Calculated properties

Task: estimate the DFT (r2SCAN) result for Zr3NbC4 (zirconium niobium carbide) [Cmmm, #65].
Answer: atomic volume 13 A^3/atom

Q: What does DFT (r2SCAN) give for Ba2PdSn6 [P-3m1]?
A: The atomic volume is 29 A^3/atom.

Q: What does DFT (r2SCAN) give for LiGaSe2 [I-42d]?
A: The atomic volume is 23 A^3/atom.
In experiments on LiGaSe2 (Pna21), the volume is 22.98 Å³/atom (diffraction).

Task: estimate the HSE06+D3 result for Al2CTe [I-42d, #122].
Answer: atomic volume 18 A^3/atom

Task: estimate the r2SCAN+rVV10 result for the Lu-Fe-Bi compound Lu6FeBi2 [P-62m, #189].
Answer: atomic volume 26 A^3/atom

Task: estimate the r2SCAN+rVV10 result for Ca3Au2Bi [P-3m1].
Answer: atomic volume 26 A^3/atom

Q: What does r2SCAN+rVV10 give for YSbTe [P4/nmm, #129]?
A: The atomic volume is 28 A^3/atom.

Q: What does DFT (r2SCAN) give for Sr2Ca2As2O [I4/mmm, #139]?
A: The atomic volume is 25 A^3/atom.

Task: estimate the DFT (r2SCAN) result for MnSn2O6 [P42/mnm].
Answer: atomic volume 11 A^3/atom

Q: What does DFT (r2SCAN) give for MnAl2Si (manganese aluminum silicide) [P21/c, #14]?
A: The atomic volume is 15 A^3/atom.

Task: estimate the r2SCAN+rVV10 result for the Ba-Au-Bi compound Ba2AuBi [Fm-3m, #225].
Answer: atomic volume 35 A^3/atom

Task: estimate the DFT (r2SCAN) result for ZrNbC2 [C2/m].
Answer: atomic volume 12 A^3/atom